{"formula": "Pb3S2Se", "sg": "P-3m1", "xc": "B3LYP", "calculated band-gap energy [eV]": 1.53}
{"formula": "FeSi-type ruthenium monosilicide", "case": "ε_biax = +3% in the (001) plane, all other strains zero", "xc": "DFT-HSE06", "remark": "doubtful: the step to a band edge, which was taken from another method's bands, may not hold here", "calculated band-gap energy [eV]": 0.52, "observed": "unstrained RuSi (P213): band gap 0.26 eV (electrical transport)"}
{"formula": "AlTa", "sg": "P4/mmm", "case": "cell parameters taken from VAl", "xc": "DFT-r2SCAN", "calculated band-gap energy [eV]": 0.00, "observed": "unstrained AlTa (phase not stated): band gap 0 eV (metallic, no gap)"}
{"formula": "Sr2GaSbO6", "sg": "P4/mmm", "case": "on the lattice of Ba2GaSbO6", "xc": "DFT-HSE06", "calculated band-gap energy [eV]": 1.24, "observed": "unstrained Sr2GaSbO6 (B-site ordered tetragonal double perovskite, I4/m): band gap 3.83 eV (powder, 300 K, diffuse reflectance)"}
{"formula": "MgO8Zn7", "sg": "P3m1", "xc": "HSE03", "calculated band-gap energy [eV]": 2.46}
{"formula": "MoSeTe", "sg": "P63mc", "xc": "HSE06@PBE", "calculated band-gap energy [eV]": 0.94}
{"formula": "K2HgSiSe4", "sg": "I-4", "xc": "PBE+D3(BJ)", "calculated band-gap energy [eV]": 1.42}
{"formula": "cubic lanthanum aluminium oxide", "case": "-4.5% strain along [111], no Poisson relaxation", "xc": "DFT-HSE06", "calculated band-gap energy [eV]": 4.81, "observed": "unstrained LaAlO3 (amorphous): band gap 5.6 eV"}
{"formula": "tetragonal germanium(IV) oxide", "case": "uniaxial strain ε = +0.8% along [100]", "xc": "DFT (LDA)", "calculated band-gap energy [eV]": 1.98, "observed": "unstrained GeO2 (rutile, P42/mnm): band gap 4.68 eV"}
{"formula": "BiI6Sb", "case": "sheet", "xc": "DFT-HSE06", "calculated band-gap energy [eV]": 2.91}
{"formula": "rhombohedral LaOF", "sg": "R-3m", "xc": "HSE06@PBE", "calculated band-gap energy [eV]": 6.49}
{"formula": "WVSe4", "sg": "P-6m2", "case": "-2.25% uniaxial strain along [1-100], other dimensions held", "xc": "PBE+D3(BJ)", "calculated band-gap energy [eV]": 0.00}
{"formula": "CdSSeZn", "sg": "P3m1", "xc": "HSE06@PBE", "calculated band-gap energy [eV]": 1.55, "observed": "Cd0.5Zn0.5S0.5Se0.5 (wurtzite, P63mc): band gap 2.43 eV (film, 300 K, optical transmission)"}
{"formula": "lead zirconate titanate 50/50", "sg": "P4mm", "xc": "GW (G0W0@PBE)", "calculated band-gap energy [eV]": 2.96}
{"formula": "BrPPbSr", "case": "sheet", "xc": "PBE0@PBE", "calculated band-gap energy [eV]": 2.60}
{"formula": "LHO pyrochlore", "xc": "r2SCAN+D3(BJ)", "calculated band-gap energy [eV]": 4.78, "observed": "La2Hf2O7 (Fd-3m): band gap 5.6 eV (film, photoconductivity)"}
{"formula": "moly disulfide", "case": "sheet, uniaxially strained by +1.5% along a shortest lattice vector", "xc": "PW91", "remark": "doubtful: the k-points may have missed a band edge, or a crossing of bands", "calculated band-gap energy [eV]": 1.48}
{"formula": "Al2AsIn6P7", "sg": "P3m1", "case": "cell parameters taken from Ga6Al2P7As", "xc": "r2SCAN+rVV10", "calculated band-gap energy [eV]": 1.34}
{"formula": "HfO6Pb2Ti", "sg": "R3m", "xc": "DFT-PBEsol", "calculated band-gap energy [eV]": 2.51}
{"formula": "Cu3TaTe4", "sg": "P-43m", "xc": "DFT-PBEsol", "calculated band-gap energy [eV]": 1.04}
{"formula": "Cd3Mg2SeTe4", "sg": "Cm", "case": "uniaxial strain ε = +3% along [010]", "xc": "PBE0@PBE", "calculated band-gap energy [eV]": 2.49}
{"formula": "Li2Mg4CoAu", "sg": "R-3m", "case": "+2.4% uniaxial strain along [0001], other dimensions held", "xc": "DFT-PBEsol", "calculated band-gap energy [eV]": 0.00}
{"formula": "ditantalum pentoxide", "sg": "I4/mmm", "xc": "DFT (LDA)", "calculated band-gap energy [eV]": 1.45, "observed": "Ta2O5 (phase not stated): band gap 4.0 eV (approximate)"}
{"formula": "Si3Ge2Sn", "sg": "Imm2", "xc": "GW (G0W0@PBE)", "calculated band-gap energy [eV]": 0.66}
{"formula": "Ge5Pb3", "sg": "P3m1", "xc": "RPBE", "calculated band-gap energy [eV]": 0.00}
{"formula": "indium oxide fluoride", "sg": "Fddd", "xc": "r2SCAN+rVV10", "calculated band-gap energy [eV]": 2.16}
{"formula": "aluminium nitride", "xc": "HSE03", "calculated band-gap energy [eV]": 5.16, "observed": "band gap 6.2 eV (wurtzite, 298 K)"}
{"formula": "1T-hafnium(IV) selenide", "xc": "rSCAN", "calculated band-gap energy [eV]": 0.57, "observed": "band gap 1.1 eV"}
{"formula": "C5GeSi4", "sg": "P3m1", "xc": "PBE+D3", "calculated band-gap energy [eV]": 1.46}
{"formula": "CsO6Sn2Y", "sg": "I-42m", "xc": "DFT-PBEsol", "calculated band-gap energy [eV]": 0.96}
{"formula": "Mo3Se2Te6W", "sg": "P3m1", "xc": "HSE06@PBE", "calculated band-gap energy [eV]": 0.89}
{"formula": "Mo3N6Nb2Zr", "sg": "P3m1", "xc": "r2SCAN+rVV10", "calculated band-gap energy [eV]": 0.00}